According to r2SCAN, hexagonal Ba1 Cd1 O1 Se1 [P6_3mc, no. 186] (remark: without LO-TO splitting) has a highest Γ-point phonon frequency of 512 1/cm. According to r2SCAN+D3(BJ), hexagonal Se2 Ti1 [P6_3mc, no. 186] (+1.6% (0001) biaxial strain, out-of-plane dimension fixed) (remark: without LO-TO splitting) has a highest Γ-point phonon frequency of 306 1/cm. At the PBEsol level, monoclinic As2 O6 S1 [C2/c, no. 15] (remark: without LO-TO splitting) shows a highest Γ-point phonon frequency of 1209 1/cm. According to GFN1-xTB (tight binding), cubic Pd7 Ti1 [Fm-3m, no. 225] ((001) in-plane biaxial strain of +3%) (remark: without LO-TO splitting) has a highest Γ-point phonon frequency of 205 1/cm. At the HISS level, trigonal Mo1 V5 [P-3m1, no. 164] ((0001) in-plane biaxial strain of +1.2%) (remark: doubtful: it relaxed to a cell whose proportions differ from the given one's by over 8%; without LO-TO splitting) shows a highest Γ-point phonon frequency of 314 1/cm. At the SevenNet-0 (machine-learned potential) level, ZnRhF6 [R-3] (+1.6% biaxial strain in the (0001) plane) (remark: without LO-TO splitting) shows a highest Γ-point phonon frequency of 586 1/cm. At the HSE06 level, rhombohedral Ga1 O2 V1 [R-3m, no. 166] (remark: doubtful: the cells may be in different spin or electronic states, so their differences needn't come from the stated change; without LO-TO splitting) shows a highest Γ-point phonon frequency of 596 1/cm. According to PBEsol, Ba6Se3TeS2 [C2/m] (-3% biaxial strain in the (001) plane) (remark: without LO-TO splitting) has a highest Γ-point phonon frequency of 191 1/cm. According to PBEsol, tetragonal As1 Nb1 [I4_1md, no. 109] ((110) in-plane biaxial strain of +2%) (remark: without LO-TO splitting) has a highest Γ-point phonon frequency of 273 1/cm. Measurements on unstrained As1 Nb1 (non-centrosymmetric body-centred tetragonal (As1 Nb1 type), I41md) find a highest zone-centre phonon of 268.2 cm⁻¹ (single crystal, 300 K, polarized micro-Raman). At the PBEsol level, hexagonal Ag1 As2 Ca2 Cu1 [P-6m2, no. 187] (remark: without LO-TO splitting) shows a highest Γ-point phonon frequency of 234 1/cm. According to PBEsol, cubic F6 Mo1 Na1 Tl2 [Fm-3m, no. 225] (+2% (111) biaxial strain, out-of-plane dimension fixed) (remark: without LO-TO splitting) has a highest Γ-point phonon frequency of 509 1/cm. According to PET-MAD-S 1.6 (machine-learned potential), tetragonal F5 K4 Tl1 [I4, no. 79] (remark: without LO-TO splitting) has a highest Γ-point phonon frequency of 234 1/cm. According to GAM, B20 RuSi ((111) in-plane biaxial strain of -2%) (remark: without LO-TO splitting) has a highest Γ-point phonon frequency of 501 1/cm. According to r2SCAN, tetragonal Ni1 Rh4 [I4/m, no. 87] (remark: without LO-TO splitting) has a highest Γ-point phonon frequency of 231 1/cm. At the PBEsol level, NiAs-type AlAs ([0001] axis strained uniaxially by +2%) (remark: without LO-TO splitting) shows a highest Γ-point phonon frequency of 345 1/cm. As measured, unstrained AlAs (zinc blende, F-43m) has a highest zone-centre phonon of 363 cm⁻¹ (Raman). At the MACE-MPA-0 (machine-learned potential) level, rhombohedral B2 Cd1 O6 Si1 [R-3, no. 148] (remark: without LO-TO splitting) shows a highest Γ-point phonon frequency of 1202 1/cm.